DFT results

MoSbF6 (space group #148) (with the lattice vectors of MoBiF6) was studied in MGGAC, where its net magnetic moment μ equals 0.4 μ_B/atom.

Within DFT-LDA, HfFeIr2Co2Ga2 (space group P-4m2) is found to have a net magnetic moment μ of 0.5 μ_B/atom.

Ti4CoCu3 (space group #25) was studied in r2SCAN meta-GGA, where its net magnetic moment μ equals 0.2 μ_B/atom.

Within r2SCAN meta-GGA, FeCo3Pd (space group #1) (Cm atomic arrangement) is found to have a net magnetic moment μ of 1.8 μ_B/atom.

Within optPBE-vdW, Zn2SbNi3O8 (space group #166) (remark: not the ground state) is found to have a net magnetic moment μ of 0.4 μ_B/atom.

Within HSE06 hybrid DFT, LiErNiSn (space group F-43m) is found to have a net magnetic moment μ of 0.8 μ_B/atom.

Within vdW-DF-cx, TaCoPtAl (space group #216) is found to have a net magnetic moment μ of 0.3 μ_B/atom.

CrRhPd6 (space group #123) ((110) biaxial strain, ε = -3%) was studied in r²SCAN+rVV10 (remark: doubtful), where its net magnetic moment μ equals 0.0 μ_B/atom.

Mn2Ni4PtPd (space group #47) (ε_biax = +2.25% in the (001) plane, all other strains zero) was studied in HSE06 hybrid DFT, where its net magnetic moment μ equals 1.6 μ_B/atom.

Nb2MnFeIr2Al2 (space group #115) (ε_biax = +1.5% in the (001) plane, all other strains zero) was studied in HISS (remark: doubtful: the cells may be in different spin or electronic states, so their differences needn't come from the stated change), where its net magnetic moment μ equals 0.4 μ_B/atom.

Within PBEsol+U, ZnMn2SnO6 (space group R3) (spins ferromagnetic) is found to have a net magnetic moment μ of 0.8 μ_B/atom.

CoPt6In (space group #123) ((001) biaxial strain, ε = +1%) was studied in OFR2 (remark: not the ground state), where its net magnetic moment μ equals 0.4 μ_B/atom.

Within DFT (PBEsol), RuCo4NiGa2 (space group #166) is found to have a net magnetic moment μ of 0.9 μ_B/atom.

Fe3Sn (space group #194) (parallel spin alignment) was studied in DFT (PBEsol), where its net magnetic moment μ equals 1.6 μ_B/atom. Measurements on Fe3Sn (P63/mmc) find a net moment of 1.7 μB/atom (at 2 K, by SQUID magnetometry, on a single crystal).

Within DFT-LDA, FeZn3O4 (space group #38) (magnetic moments in a 120° spiral) is found to have a net magnetic moment μ of 0.0 μ_B/atom.

Within SOGGA, Hf5Mn4Cu (space group #123) (+2.4% axial strain along [110] at fixed cross-section) is found to have a net magnetic moment μ of 0.2 μ_B/atom.

Ruddlesden–Popper Sr4Cr3O10 ((001) biaxial strain, ε = -1.6%) was studied in DFT (PBEsol) (remark: not the ground state), where its net magnetic moment μ equals 0.3 μ_B/atom.

Within DFT-LDA, TiFe6Ge4Si2 (space group #191) is found to have a net magnetic moment μ of 0.0 μ_B/atom.

Co2Cu (space group #164) was studied in DFT-LDA, where its net magnetic moment μ equals 1.0 μ_B/atom.

Y2PdMn3Sn4 (space group P-4m2) was studied in HSE12, where its net magnetic moment μ equals 1.4 μ_B/atom.

Within vdW-DF-cx, MnFeZn4 (space group #71) (+3.38% [100]/[001] shear strain) is found to have a net magnetic moment μ of 0.9 μ_B/atom.

Within r²SCAN+SOC, Mn2Hf2CSi2 (space group I4/mmm) (spins ferromagnetic) is found to have a net magnetic moment μ of 0.3 μ_B/atom.

Na2InNiF8 (space group #10) (with the lattice vectors of Ag2InNiF8) was studied in HSE06 hybrid DFT, where its net magnetic moment μ equals 0.1 μ_B/atom.

HfNbMoS6 (space group R3) was studied in HSE06 hybrid DFT (remark: not the ground state), where its net magnetic moment μ equals 0.3 μ_B/atom.